Calculated properties

1. Co4HfNbSi4 (Cmmm), [100] axis strained by +2.4%, remaining dimensions unchanged: DFT-PBEsol theoretical E_gap 0.00 eV
2. Bi2Li2O2SSe (P4mm): rVV10 (remark: without LO-TO splitting) highest-frequency Γ mode without LO–TO splitting 459 cm-1
3. Mn3FeAl4 (P4/mmm): hybrid DFT (HSE06) (remark: doubtful: it relaxed to a cell whose proportions differ from the given one's by over 8%) E_form -0.11 eV/atom
4. wurtzite CdTe, pressure: 2 GPa: hybrid DFT (HSE06) theoretical smallest direct gap 1.713 eV [experimental value: CdTe (P63mc): band gap = 1.47 eV (film, UV-Vis absorption)]
5. GaLuSSe2TeZn (P1): hybrid DFT (HSE06) compression modulus 26 GPa
6. Na2PtSe2 (Cmc21), +1.2% uniaxial strain along [010]: PET-MAD-S 1.6 (machine-learned potential) (remark: without LO-TO splitting) highest-frequency Γ mode without LO–TO splitting 226 cm-1
7. Zn3GaAlS6 (R3m): HSE06+D3(BJ) volume per atom 18.8 Å³/atom
8. β-cristobalite O2Si (I-42d), [110] axis strained by +2%, remaining dimensions unchanged: r²SCAN+rVV10 energy difference ΔE with respect to the unstrained lattice 0.399 meV/atom, σ_uniaxial (tensile > 0) 1.093 GPa
9. Ca2O7Ta2 (Fd-3m), -4.5% uniaxial deformation along [111]: MS0 energy difference ΔE with respect to the unstrained lattice 24.92 meV/atom, σ_uniaxial (tensile > 0) -13.29 GPa
10. CaSiSr (P42/mmc): DFT (r2SCAN) (remark: doubtful) average electron effective mass 0.49 m_e
11. Co8W (I4/mmm): PET-OMat-S (machine-learned potential) (remark: without LO-TO splitting) highest-frequency Γ mode without LO–TO splitting 264 cm-1
12. Al2CNOY (R-3m): DFT-PBEsol Voigt–Reuss–Hill shear modulus 115.7 GPa, polycrystalline Young's modulus (Hill) 283.4 GPa, elastic modulus C11 332.3 GPa, elastic modulus C12 91.58 GPa, elastic modulus C13 108.2 GPa
13. Al2O11Si3Sn (P1): r²SCAN+D3(BJ) mean clamped-ion dielectric constant 2.572, polarization-averaged long-wavelength refractive index 1.604
14. ScAlSn (Cmcm): hybrid DFT (HSE06) Debye characteristic temperature from elastic data 310.4 K
15. L12 LaPb3 (Pm-3m): DFT-PBEsol compression modulus 56 GPa
16. Ba3O8Ta2 (R-3m): DFT-PBEsol compression modulus 75 GPa